Computed values

Li8As2Se (space group Immm, No. 71)
functional: HSE06
calculated band-gap energy: 1.84 eV

Y2PS (space group I41/amd)
functional: r²SCAN+rVV10
calculated band-gap energy: 0.00 eV

CaAl2Si2-type Cd2BaAs2
functional: HSE06 with spin-orbit coupling
calculated band-gap energy: 0.81 eV
experiment: band gap 0.73 eV (powder, photoluminescence)

ZnLi2SiS4 (space group I-4, No. 82)
functional: HSE06
calculated band-gap energy: 4.45 eV
experiment: ZnLi2SiS4 (orthorhombic): band gap 3.9 eV

zabuyelite (Li2CO3) (space group C2/c)
functional: DD-r²SCANH
calculated band-gap energy: 10.31 eV
experiment: optical gap 7.5 eV (roughly, between 7.1 and 7.6 eV by the onset's assumed shape, at 295 K, by reflection electron energy loss spectroscopy)

Zn2Ge2SbP3 (space group C2, No. 5)
functional: G0W0 with spin-orbit coupling
calculated band-gap energy: 1.41 eV

Cu2MoO5 (space group C2/m)
functional: HSE06
calculated band-gap energy: 3.07 eV

LuAsO4 (space group I41/amd)
functional: DD-r²SCANH with spin-orbit coupling
calculated band-gap energy: 7.58 eV

SnLaO (space group P4/nmm, No. 129)
functional: HSE06+D3
calculated band-gap energy: 0.00 eV

WAl6Lu17O36 (space group P1, No. 1)
functional: PBE0
calculated band-gap energy: 3.40 eV

V2ThCaO8 (space group I-4m2, No. 119)
functional: r2SCAN
calculated band-gap energy: 3.43 eV

HfLa3Sb5 (space group P63/mcm, No. 193)
functional: r²SCAN+rVV10
calculated band-gap energy: 0.00 eV

Sn4Mg7Ca3 (space group C2/m, No. 12)
functional: HSE06
calculated band-gap energy: 0.00 eV

AgErBaS3 (space group C2/m, No. 12)
functional: DD-RSH-CAM
remark: 4f levels left out
calculated band-gap energy: 2.35 eV

Cs3Sb2Cl9 (space group Pnma)
functional: r²SCAN+rVV10
calculated band-gap energy: 2.47 eV
experiment: optical gap 2.98 eV (orthorhombic beta phase, UV-vis diffuse reflectance)

LuWN3 (space group R3c)
functional: an optimally tuned hybrid with spin-orbit coupling
calculated band-gap energy: 2.13 eV

SnGa4Ba4Se12 (space group P-421c, No. 114)
functional: HSE06
calculated band-gap energy: 2.43 eV
experiment: band gap 2.16 eV (tetragonal)

AlZn2AgSe4 (space group I-42m, No. 121)
functional: HSE06
calculated band-gap energy: 2.21 eV

SnPdSe3 (space group C2/m, No. 12)
functional: G0W0 with spin-orbit coupling
calculated band-gap energy: 1.54 eV

In2TeS (space group P3m1)
functional: an optimally tuned hybrid with spin-orbit coupling
calculated band-gap energy: 1.59 eV

BiInAu2 (space group Pm, No. 6)
functional: HSE06
calculated band-gap energy: 0.00 eV

ZnAl10O16 (space group R3m)
functional: HSE06
calculated band-gap energy: 6.41 eV

PtTe2Cl6 (space group P-1, No. 2)
functional: HSE06
calculated band-gap energy: 2.39 eV

SnSr7Ba24O32 (space group R3m, No. 160)
functional: r²SCAN0
calculated band-gap energy: 3.70 eV